Computed values

According to PET-MAD-S 1.6 (machine-learned potential), Mg5Se2Te3 [C2/m] (+2.25% shear strain between [100] and [010]) has an energy relative to the unstrained structure of 1.216 meV per atom and a τ of 0.747 GPa. According to GGA-PBEsol, rhombohedral ordered GeTe₀.₂₅Se₀.₇₅ [R3m] (remark: doubtful: the gap is so narrow that the bands may be crossed or inverted) has a calculated bandgap energy of 0.1 eV. According to MACE-MPA-0 (machine-learned potential), tetragonal KLaInTaO₆ [P4mm] has a lowest optical phonon frequency at Γ (imaginary shown as negative) of -66.74 cm-1. At the DFT-LDA level, chalcopyrite CuGaTe₂ [I-42d] (remark: doubtful: the gap is so narrow that the bands may be inverted) shows an average electron effective mass of 0.03 mₑ. According to GGA-PBE, Ta2VOs [Fm-3m] has an a-axis lattice constant of 6.332 angstrom, a ρ of 15.78 g cm⁻³ and a mean nearest-neighbor separation of 2.742 angstrom. According to SevenNet-0 (machine-learned potential), orthorhombic Li₂BiNbO₆ [Amm2] has a lowest optical phonon frequency at Γ (imaginary shown as negative) of -66.04 cm-1. At the GGA-PBEsol level, rock-salt SiC (ε_biax = +2% in the (001) plane) shows a mean atomic volume of 8 Å³ per atom. In the lab, unstrained SiC (51-layer polytype, R3m) shows a volume of 10.34 Å³/atom (diffraction). At the GGA-PBE level, Si8GeCSn6 [Cm] (+0.8% uniaxial strain along [001]) shows an a-axis lattice constant of 14.23 angstrom, a unit-cell edge length b of 8.225 angstrom, a c-axis lattice parameter of 8.101 angstrom, a ρ of 4.340 g cm⁻³, a mean nearest-neighbor separation of 2.369 angstrom and a distance from carbon to the closest atom in its first coordination shell of 2.010 angstrom.